Computed values

Formula, Space group, Case, Functional, Remark, Result, experiment
YbSi3, "I4/mmm, #139", -, r2SCAN meta-GGA, -, lattice constant a 7.143 Å; unit cell dimension c 10.67 Å, "a = 7.166, c = 10.658 Å (293 K, Guinier powder X-ray diffraction)"
Cu4RhTi, "F-43m, #216", "neutral vacant Ti site (VTi), 24-atom supercell", SG4, -, density of states within about 0.4 eV of the Fermi energy 0.636 states/eV per atom, -
Co4ScY3Mg6, "Cm, #8", -, DFT (PBEsol), -, density of states within about 0.4 eV of the Fermi energy 0.843 states/eV per atom; mixing enthalpy with respect to Cmmm Mg3Y2Co2 and Cmmm Mg3Sc2Co2 9.349 meV per atom, -
pyrochlore Sc2Si2O7, Fd-3m, -, rSCAN, -, me* 1.81 m_0, -
ZnCN2(110), "I-42d, #122", t_film = 15.5 Å, HISS, -, computed bandgap 5.09 eV, bulk ZnCN2 (I-42d): band gap 4.32 eV (indirect gap)
Rh3Ir(100), "I4/mmm, #139", t_film = 7.6 Å, r2SCAN meta-GGA, -, density of states within about 0.2 eV of the Fermi energy 1.789 states/eV per atom, -
Cd3Mg2Se2Te3, "I-4m2, #119", -, HSE06 hybrid DFT, -, V/N 32.1 Å³/atom, -
M-YTaO4, C2/c, "C substituting for O (3-fold site), 12.5% C", DFT-LDA, -, total spin moment per cell 2 Bohr magnetons; maximum local spin moment 0.417 Bohr magnetons, -
B3PN2, "Cmcm, #63", -, DFT-LDA, -, computed bandgap 0.62 eV, -
HfPt6Cu, P4/mmm, "Mn substituting for Cu, 1 in 4", HSE03, -, density of states within about 0.4 eV of the Fermi energy 0.625 states/eV per atom; spin polarisation in the vicinity of the Fermi level 1.65 %; maximum local spin moment 4.425 Bohr magnetons, -
CdZn3Se2Te2, R3m, -, HSE06 hybrid DFT, -, computed minimum direct band gap 1.461 eV, -
CsO4Br(001), "I4_1/amd, #141", t_film = 11.1 Å, r²SCAN+D3(BJ), -, surface formation energy 0.17 J/m2, -
ZrHfS3Se, "C2/m, #12", "nanosheet, 5-layer slab", r²SCAN+D3(BJ), -, energy of cleavage 0.35 J/m2, -
Hg3SSeTe, Imm2, "neutral Hg vacancy (next to 2 S and 2 Se), 30-atom cell, from the pure elements", DFT (PBEsol), doubtful, formation energy 1.94 eV, -
PtW4Ta5(110), "P4/mmm, #123", t_film = 9.1 Å, HSE06 hybrid DFT, doubtful: it includes the strain energy of another functional's geometry, surface formation energy 2.95 J/m2, -
NiAs-type PtSn, P63/mmc, "V substituting for Sn, 1 in 16", r²SCAN+rVV10, "doubtful: the run may have ended in a false, metastable or unconverged electronic or spin state", energy of substitution 1.28 eV, -
ZnSnMg2O4, "Pmm2, #25", "Al-on-Zn substitution (AlZn), on 1 of 4 sublattice sites", r²SCAN+D3(BJ), -, computed maximum gap around the Fermi energy 0.923 eV; computed ε(lowest unoccupied) − ε(highest occupied) 0.000 eV, -
AlCoIrV, "F-43m, #216", "neutral Ir-on-Al antisite defect (Ir_Al), 32-atom supercell", r2SCAN meta-GGA, -, density of states within about 0.4 eV of the Fermi energy 0.483 states/eV per atom; total spin moment per cell 17.98 Bohr magnetons; maximum local spin moment 1.707 Bohr magnetons, -
LaFe3B4O12, R32, "S substituting for O (site 3 of 3), 4.17% S", HSE06 hybrid DFT, not the ground state, lattice constant a 9.624 Å; unit cell dimension c 7.807 Å; avg. dopant–NN distance 1.788 Å; lattice volume change on a per-atom basis 2.865 %, -
ZrBaO3, "I4/mcm, #140", "Sr-on-Zr substitution (SrZr), on 1 of 8 sublattice sites", HSE06 hybrid DFT, -, computed maximum gap around the Fermi energy 3.992 eV; computed ε(lowest unoccupied) − ε(highest occupied) 0.000 eV; total spin moment per cell 2 Bohr magnetons; maximum local spin moment 0.246 Bohr magnetons, "undoped ZrBaO3 (cubic perovskite, Pm-3m): band gap 5.3 eV"
SnAgScS4, "Imma, #74", "Al-on-Sn substitution (AlSn), on 1 of 4 sublattice sites", r2SCAN meta-GGA, -, computed maximum gap around the Fermi energy 0.534 eV; computed ε(lowest unoccupied) − ε(highest occupied) 0.000 eV, -
ZnCu2La3, "P4/mmm, #123", -, vdW-DF3-opt2, doubtful: it includes the strain energy of another functional's geometry, ΔHf -0.20 eV per atom, -
Ga3BNAs3(010), "Cm, #8", t_film = 3.7 Å, HSE06 hybrid DFT, -, VBM depth below vacuum 5.80 eV, -
Tl2CaI4(100), "C2/m, #12", t_film = 6.5 Å, HSE06 hybrid DFT, doubtful: it includes the strain energy of another functional's geometry, surface formation energy 0.05 J/m2, -